DFT results

DFT-LDA predicts that AlCo2Hf2Ir2Sn (P-4m2) has a density of states within about 0.2 eV of the Fermi energy of 0.759 states/eV per atom, a DOS spin polarization near EF of -18.46 % and a maximum atom-resolved spin moment of 0.888 μ_B.
HISS predicts that Co3MnNi2Pt2 (P-4m2) (pressure: 4 GPa) has a density of states within about 0.2 eV of the Fermi energy of 0.337 states/eV per atom, a DOS spin polarization near EF of -38.16 % and a maximum atom-resolved spin moment of 4.064 μ_B.
LDA (VWN) predicts that La3RuSn (Pm-3m) (pressure: 4 GPa) has a density of states within about 0.2 eV of the Fermi energy of 0.578 states/eV per atom.
rev-vdW-DF2 gives AlBa2Pd2 (Fdd2) a density of states within about 0.2 eV of the Fermi energy of 0.690 states/eV per atom.
LAK predicts that V2Pt3 (Immm) has a density of states within about 0.2 eV of the Fermi energy of 0.771 states/eV per atom.
DFT (PBEsol) predicts that CuNd2O4 (I4/mmm) has a density of states within about 0.2 eV of the Fermi energy of 1.673 states/eV per atom, a DOS spin polarization near EF of 95.40 % and a maximum atom-resolved spin moment of 2.716 μ_B. As measured, CuNd2O4 (I4/mmm) has an ordered moment of 1.3 μB (for Nd, roughly, at 0.4 K, by neutron scattering, on a single crystal).
DFT (PBEsol) gives AgCoPt4Ru2 (P4/mmm) a density of states within about 0.2 eV of the Fermi energy of 1.166 states/eV per atom, a DOS spin polarization near EF of -4.21 %, a G_VRH of 108.2 GPa, a Hill-averaged Young's modulus of 284.4 GPa, a C11 of 353.1 GPa and a C12 of 221.7 GPa.
BEEF-vdW predicts that Cd3MgS3Se (Pmmm) (biaxial ε∥ = +1.5%, (100) plane) has a density of states within about 0.2 eV of the Fermi energy of 0.058 states/eV per atom, a strain energy of 3.142 meV/atom and an average in-plane normal stress (+ tensile, − compressive) of 1.765 GPa.
vdW-DF predicts that LaRuC2 (Cmcm) has a density of states within about 0.2 eV of the Fermi energy of 0.543 states/eV per atom.
HSE06 hybrid DFT gives Al4Au3Ru (P4/mmm) (lattice fixed to that of RuPt3Al4) a density of states within about 0.2 eV of the Fermi energy of 0.309 states/eV per atom.
PBEsol+SOC predicts that CrB-type BMn has a density of states within about 0.2 eV of the Fermi energy of 0.609 states/eV per atom, a maximum atom-resolved spin moment of 1.713 μ_B and a magnitude of the largest atomic orbital magnetic moment of 0.013 μ_B.
DFT (PBEsol) predicts that InGa2BSb4 (R3m) has a density of states within about 0.2 eV of the Fermi energy of 0.083 states/eV per atom.
HSE03 predicts that FeGe2Mg6 (P-62m) ((11-20)-plane biaxial strain: -4.5%, cell clamped out of plane) has a density of states within about 0.2 eV of the Fermi energy of 0.276 states/eV per atom, a DOS spin polarization near EF of -19.20 % and a maximum atom-resolved spin moment of 3.000 μ_B.
TPSS gives AlSb2Sc (P63mc) a density of states within about 0.2 eV of the Fermi energy of 0.163 states/eV per atom.
SCAN+rVV10 gives HfTi2B4 (Immm) a density of states within about 0.2 eV of the Fermi energy of 0.290 states/eV per atom.
optB88-vdW predicts that Pd3Cu2AgIn2 (R3m) has a density of states within about 0.2 eV of the Fermi energy of 0.354 states/eV per atom.
WC predicts that MnRhZn6 (Fm-3m) has a density of states within about 0.2 eV of the Fermi energy of 0.487 states/eV per atom, a DOS spin polarization near EF of -5.24 % and a maximum atom-resolved spin moment of 2.606 μ_B.
HSE06 hybrid DFT gives Cr2Ru (Fd-3m) a density of states within about 0.2 eV of the Fermi energy of 0.597 states/eV per atom.
DFT-LDA predicts that Se (Pm-3m) (pressure: 1.5 GPa) has a density of states within about 0.2 eV of the Fermi energy of 0.487 states/eV per atom and an average Fermi velocity of 16.33 10⁵ m/s.
DFT (PBEsol) predicts that B3NbTa (Amm2) (+1% uniaxial strain parallel to [010]) has a density of states within about 0.2 eV of the Fermi energy of 0.262 states/eV per atom, a strain energy of 1.106 meV/atom and a uniaxial tensile stress (negative in compression) of 4.078 GPa.
r2SCAN meta-GGA predicts that Ni3Pt2Y3 (P-62m) (lattice fixed to that of Y3Pt2Au3) has a density of states within about 0.2 eV of the Fermi energy of 0.772 states/eV per atom.
rVV10 gives Ti2ZrSe2Te4 (P3m1) a density of states within about 0.2 eV of the Fermi energy of 0.710 states/eV per atom.
HSE06 hybrid DFT predicts that Ga2Ru2Sr (I4/mmm) has a density of states within about 0.2 eV of the Fermi energy of 0.863 states/eV per atom.
GW (G0W0@PBEsol) predicts that L12 InSc3 has a density of states within about 0.2 eV of the Fermi energy of 1.818 states/eV per atom and an average Fermi velocity of 2.119 10⁵ m/s.
DFT (PBEsol) predicts that FeNi2Pd6 (Fmmm) (biaxial ε∥ = +1.2%, (001) plane) has a density of states within about 0.2 eV of the Fermi energy of 0.910 states/eV per atom, a DOS spin polarization near EF of -53.96 %, a maximum atom-resolved spin moment of 3.157 μ_B, a strain energy of 2.705 meV/atom and an average in-plane normal stress (+ tensile, − compressive) of 2.668 GPa.
DFT-LDA predicts that Au3Mg4Pb (R-3m) has a density of states within about 0.2 eV of the Fermi energy of 0.326 states/eV per atom.
revTPSS gives AgFe2Se2 (I4/mmm) (lattice fixed to that of Fe2TlSe2) a density of states within about 0.2 eV of the Fermi energy of 0.438 states/eV per atom, a DOS spin polarization near EF of 27.93 % and a maximum atom-resolved spin moment of 2.779 μ_B.
PBEsol+SOC predicts that TaTi5 (P-62m) (-2.4% uniaxial strain parallel to [0001]) has a density of states within about 0.2 eV of the Fermi energy of 1.496 states/eV per atom, a strain energy of 4.807 meV/atom and a uniaxial tensile stress (negative in compression) of -3.708 GPa.
r2SCAN meta-GGA predicts that Al5TiW2 (P4/mmm) (ε = +1% along [110], all other strain components zero) has a density of states within about 0.2 eV of the Fermi energy of 0.552 states/eV per atom, a strain energy of 1.429 meV/atom and a uniaxial tensile stress (negative in compression) of 3.169 GPa.
HSE06 hybrid DFT gives AgAlPtRh (F-43m) (pressure: 15 GPa) a density of states within about 0.2 eV of the Fermi energy of 0.361 states/eV per atom and an average Fermi velocity of 6.876 10⁵ m/s.
DFT (PBEsol) gives Cu4PbZn (P-1) a density of states within about 0.2 eV of the Fermi energy of 0.286 states/eV per atom.
r2SCAN meta-GGA predicts that CoWSb2 (P63/mmc) (remark: doubtful) has a density of states within about 0.2 eV of the Fermi energy of 0.473 states/eV per atom.